Mn2SbPSe6 (space group R3, No. 146), ε_biax = +2.4% in the (0001) plane by rVV10 -> V/N 25 Å³ per atom
SnSi4CGe4 (space group R3m, No. 160) by PET-MAD-S 1.6 (machine-learned potential) -> c44 42.41 GPa
SnGeRhVTe6, 2D form, +4.8% in-plane biaxial strain by PBEsol+U -> highest spin magnetic moment among all atomic sites 2.188 Bohr magnetons
Be2MgP2 (space group P-3m1, No. 164), uniaxial strain ε = -2.4% along [11-20] by DFT (LDA) -> cell length a 3.594 Å, c-axis length 6.154 Å, density 2.554 g/cc, mean nearest-neighbour distance 2.251 Å, shortest Be–X distance (X in the first shell) 2.157 Å, distance from Be to its farthest first-shell neighbor 2.206 Å; vs measured: unstrained Be2MgP2 (P-3m1): a = 3.65, c = 6.222 Å (Guinier X-ray powder diffraction)
Al2CoMn (space group P4/mmm, No. 123) by DFT-PBE -> magnetization M 0.4 μ_B/atom
Se2MoO9 (space group P-3m1, No. 164) by DFT-PBE -> density 4.327 g/cc, mean nearest-neighbour distance 1.826 Å, cell length a 5.241 Å, c-axis length 6.420 Å, average distance from the Se site to its 6 nearest neighbors 1.830 Å
monoclinic InSe (space group C2/m), +1.5% biaxial strain in the (010) plane by PBE+D3 (remark: doubtful: it relaxed to a cell whose proportions differ from the given one's by over 8%) -> energy relative to the unstrained structure 2.849 meV atom⁻¹, average in-plane stress (tensile positive) 1.077 GPa
BeCdSSe (space group Pmm2, No. 25) by PET-MAD-S 1.6 (machine-learned potential) -> ΔHf -0.9 eV per atom
ScTe2Sb3Se (space group R3m, No. 160), -3% biaxial (10-10) strain at constant perpendicular cell length by DFT (LDA) (remark: doubtful) -> DOS within ~0.2 eV of EF 0.149 states/eV per atom
Fe2S3O9 (space group P6_3/m, No. 176) by PBE+U -> magnetization M 0.0 μ_B/atom
beta-Sn3N4 (space group P6_3/m, No. 176) by PBE+D3(BJ) -> theoretical band gap 0.0 eV; vs measured: Sn3N4 (γ, spinel, Fd-3m): band gap = 1.55 eV
GeBiSbTe4, sheet, +0.5% biaxial strain in its plane by revPBE -> energy relative to the unstrained structure 0.275 meV atom⁻¹, mean in-plane 2D stress (positive = tensile) 0.484 N/m, hole effective mass mh* harmonically averaged over directions 0.357 mₑ